Computed values

compound  symmetry  case  measured  method  remark  result
GaAlN2 (gallium aluminum nitride)  P3m1  -  -  DFT-PBEsol  without LO-TO splitting  highest-frequency Γ mode without LO–TO splitting 700 cm-1
Zn2Ge2AsP3  C2  -  -  WC  -  calculated smallest direct gap 1.000 eV
intermetallic KNa3Ga6  I4mm  -1.5% (001) biaxial strain  -  PET-MAD-S 1.6 (machine-learned potential)  -  volume per atom 23.7 A^3/atom
Al2InGaO6  R3  -1% biaxial strain in the (0001) plane  -  DFT-PBE  -  directional harmonic mean hole mass ⟨1/mh*⟩⁻¹ 1.701 m0; E_strained − E_unstrained 3.139 meV per atom; average in-plane stress (σxx + σyy)/2 (tensile > 0) -4.753 GPa
BaPbSn2O6 (barium lead tin oxide)  Amm2  -0.8% (001) biaxial strain  -  HSE06@PBE  -  calculated smallest direct gap 3.037 eV
Ca2SnTiO6 (calcium tin titanium oxide)  Amm2  -  -  DFT-PBE  -  mean high-frequency relative permittivity 4.552
intermetallic PdAg3  I4/mmm  uniaxial [001] strain of +3%  -  EAM (force field)  -  E_strained − E_unstrained 2.462 meV per atom; σ_uniaxial (tensile > 0) 1.633 GPa
intermetallic Na4CoPd  Fmmm  -  -  DFT-PBE  -  volume per atom 22.8 A^3/atom
AgGeF6  P-1  -  -  SevenNet-l3i5 (machine-learned potential)  -  shear modulus (VRH average) 12.05 GPa; Hill-averaged Young's modulus 30.59 GPa; polycrystalline Poisson's ratio ν (Hill average) 0.270; polycrystalline longitudinal elastic wave velocity vl 2.986 km/s; transverse elastic wave velocity in the polycrystal 1.677 km/s; Debye temperature derived from elastic moduli 229.1 K
Bi2RuFeO6 (bismuth ruthenium iron oxide)  R3  -2% (0001) biaxial strain  -  DFT-PBEsol  -  strain perpendicular to the (0001) plane 3.964 %
AlB3N4  Pmm2  0.5 GPa  -  PBE+D3(BJ)  -  volume per atom 10.1 A^3/atom
cesium germanium chloride  R3m  -  -  PET-OMat-S (machine-learned potential)  -  shear modulus (VRH average) 5.34 GPa; Hill-averaged Young's modulus 13.29 GPa; elastic tensor component C11 16.62 GPa; elastic tensor component C12 5.39 GPa; elastic tensor component C13 6.05 GPa; elastic tensor component C33 11.07 GPa
Ga5AlP6 (gallium aluminum phosphide)  Cm  -2% (001) biaxial strain  -  DFT-PBE  -  directional harmonic mean hole mass ⟨1/mh*⟩⁻¹ 0.251 m0
Ni8GeSi7  Cm  -1.6% (001) biaxial strain  -  DFT-PBEsol  -  volume per atom 11.8 A^3/atom
tetragonal hafnium oxide  -  -  -  PET-OMAD-S (machine-learned potential)  -  lowest q = 0 optical phonon frequency ν_opt (minus sign if imaginary) 87.43 cm-1
WMoS4  Cm  -  -  r2SCAN+D3(BJ)  -  unit cell dimension a 15.35 Å; b-axis length 3.171 Å; c-axis length 10.99 Å; mass density 6.314 g/cm³; average nearest-neighbor distance 2.400 Å; lattice parameter β (conventional cell) 126.6 degrees
SnSiO4  Cmmm  -  -  DFT-PBE  -  incompressibility 222 GPa
ZrTiO4  P-4m2  at 5 GPa  ZrTiO4 (alloy, Pbcn) at ambient pressure: band gap 3.65 eV (diffuse reflectance at room temperature)  GW (G0W0@PBE)  -  calculated smallest direct gap 3.980 eV
SnWO5 (tin tungsten oxide)  Pmm2  -  -  PET-OMat-S (machine-learned potential)  doubtful: it relaxed to a cell whose proportions differ from the given one's by over 8%  volume per atom 13.1 A^3/atom
intermetallic InAlBi2  P3m1  -  -  PET-OMAD-S (machine-learned potential)  without LO-TO splitting  highest-frequency Γ mode without LO–TO splitting 259 cm-1
SnSi2 (tin silicide)  Imm2  -  -  LAK  -  calculated electronic band gap 0.76 eV
Nb4SiCN2  C2/m  +1.5% (001) biaxial strain  -  DFT (LDA)  -  calculated electronic band gap 0.00 eV
zincblende SiGe  -  -  Si0.5Ge0.5 (diamond-type random alloy, Fd-3m): highest zone-centre phonon 490 cm⁻¹ (film, 300 K, Raman scattering)  vdW-DF-cx  without LO-TO splitting  highest-frequency Γ mode without LO–TO splitting 408 cm-1
titanium nitride  -  +2% (001) biaxial strain  unstrained TiN (Fm-3m): volume 9.51 Å³/atom (diffraction)  PET-OMAD-S (machine-learned potential)  -  volume per atom 9.6 A^3/atom